Simulation summary

CdF2 (space group P4_2/mnm)
functional: PBE+U
total (electronic + ionic) dielectric constant: 7.4
lab value: CdF2 (Fm-3m): static permittivity 8.33 (300 K, 100 kHz to 10 MHz)

YLuSi2O7 (space group C2)
functional: DFT (PBE)
mean bond length between the Y site and its 6 nearest neighbours: 2.283 angstrom

NaAlNb2O6 (space group P4/mmm)
functional: DFT (PBE)
DOS near EF (about ±0.2 eV): 0.175 states/eV per atom

ZrHf2S6, sheet
functional: DFT (PBEsol)
mean distance to the closest neighbouring atom: 2.533 angstrom
thickness t measured between outermost atomic centres: 2.903 angstrom
a-axis lattice constant: 3.609 angstrom
cell length b: 18.75 angstrom
mean bond length between the Hf site and its 6 nearest neighbours: 2.533 angstrom

HfSiO4 (space group Pmmm), at 5 gigapascals
functional: rSCAN
calculated direct band gap: 2.526 eV

half-Heusler ZrNiGe (space group F-43m)
functional: DFT (PBEsol)
remark: doubtful
one-third of the trace of the high-frequency dielectric tensor: 20.54

K2ClBr (space group R-3m), +1% biaxial strain in the (0001) plane
functional: r2SCAN meta-GGA
volume: 33.8 Å^3/atom

BiSbPI (space group P3m1)
functional: PET-OMAD-S (machine-learned potential)
remark: doubtful: it includes the strain energy of another functional's geometry
ΔEf: -0.04 eV per atom

YAl2GaN4 (space group Cmmm), +1.5% (010) biaxial strain
functional: DFT (PBE)
E(ε) − E(0): 2.932 meV atom⁻¹
average in-plane normal stress (+ tensile, − compressive): 2.960 GPa

Ga4N2PAs (space group I-42m)
functional: DFT (PBEsol)
volume: 15.9 Å^3/atom

HfAg3 (space group P6_3/mmc)
functional: DFT (PBEsol)
remark: without LO-TO splitting
top zone-centre optical mode: 159 cm⁻¹

double perovskite Cs2AgSbBr6
functional: DFT (PBE)
hole effective mass (harmonic mean over directions): 0.378 m₀
arithmetic mean of the Voigt and Reuss shear moduli: 7.58 GPa
Hill-averaged Young's modulus: 20.31 GPa
elastic modulus C11: 32.35 GPa
elastic modulus C12: 15.52 GPa

B2 CoFe (space group Pm-3m), +1% uniaxial strain along [111]
functional: r2SCAN meta-GGA
DOS near EF (about ±0.2 eV): 0.374 states/eV per atom
mean magnitude of the group velocity on the Fermi surface: 6.192 10⁵ m/s
degree of spin polarisation around EF: -32.40 %
largest atomic spin magnetic moment: 2.998 μB
lab value: unstrained CoFe (Pm-3m): ordered moment 2.9 μB (for Fe)

ScNbO4 (space group Cmmm)
functional: DFT (PBE)
hole effective mass (harmonic mean over directions): 2.143 m₀

Lu2AlAs3 (space group P-6m2)
functional: PET-OMat-S (machine-learned potential)
remark: without LO-TO splitting
top zone-centre optical mode: 281 cm⁻¹

SiGe (space group Pmma)
functional: r2SCAN meta-GGA
E − E(I212121 ordering): 1.528 meV atom⁻¹

TaWAs2 (space group Pmm2), under uniaxial strain of -1% in the [001] direction
functional: BLYP
DOS near EF (about ±0.2 eV): 0.401 states/eV per atom
mean magnitude of the group velocity on the Fermi surface: 4.472 10⁵ m/s

SiPCl (space group P1)
functional: GLLB-SC
remark: doubtful
me*: 1.00 m₀

TaNb3O8 (space group Pmmm)
functional: revTPSS
remark: doubtful: it includes the strain energy of another functional's geometry
ΔEf: -2.50 eV per atom

SrGeO3 (space group R32)
functional: DFT (PBE)
a-axis lattice constant: 5.758 angstrom
lattice constant c: 13.77 angstrom
ρ_calc: 5.249 g/cm^3
mean distance to the closest neighbouring atom: 2.053 angstrom
lab value: SrGeO3 (triclinic, P-1): density 4.47 g/cm³ (direct density measurement)

BaSn3O4 (space group Cm), using the PbSn3O4 cell parameters
functional: rev-vdW-DF2
me*: 0.78 m₀

WMo2N3 (space group P-6m2), -2% (11-20) biaxial strain
functional: r2SCAN meta-GGA
DOS near EF (about ±0.4 eV): 0.429 states/eV per atom
average in-plane normal stress (+ tensile, − compressive): -16.50 GPa

cubic LaAlO3 (space group Pm-3m), under uniaxial strain of +2% in the [001] direction
functional: GW (G0W0@PBE)
calculated direct band gap: 4.707 eV
lab value: unstrained LaAlO3 (R-3c): band gap 5.6 eV (single crystal, optical measurement)

AuSbO2 (space group R-3m), at 10 gigapascals
functional: DFT (PBEsol)
remark: doubtful
DOS near EF (about ±0.2 eV): 0.087 states/eV per atom

hexagonal diamond Si, +2.4% (0001) biaxial strain
functional: spline MEAM (force field)
E(ε) − E(0): 16.21 meV atom⁻¹
average in-plane normal stress (+ tensile, − compressive): 5.391 GPa

monoclinic LaTaO4, under uniaxial strain of +1.5% in the [100] direction
functional: PET-OMat-S (machine-learned potential)
volume: 14.1 Å^3/atom
lab value: unstrained LaTaO4 (P21/c): volume 13.58 Å³/atom (diffraction)

TiVO4 (space group I-4m2), -1.5% (001) biaxial strain
functional: MACE-MPA-0 (machine-learned potential)
volume: 11.6 Å^3/atom

LaPdCdCu (space group F-43m)
functional: SevenNet-l3i5 (machine-learned potential)
ΔEf: -0.43 eV per atom

zinc-blende GaP (space group F-43m)
functional: DFT (PBEsol)
volume: 20.1 Å^3/atom
lab value: volume 20.24 Å³/atom (diffraction)

MgHg3ZnTe5 (space group Imm2), +1.5% biaxial strain in the (100) plane
functional: DFT (PBEsol)
E(ε) − E(0): 3.027 meV atom⁻¹
average in-plane normal stress (+ tensile, − compressive): 0.993 GPa

Ga2AlB2N5 (space group Imm2)
functional: rVV10
lowest optical-branch frequency at the BZ center (negative for an imaginary mode): 151.8 cm⁻¹

Cr4AlS8 (space group F-43m)
functional: WC
total magnetic moment per atom: 0.06 μB/atom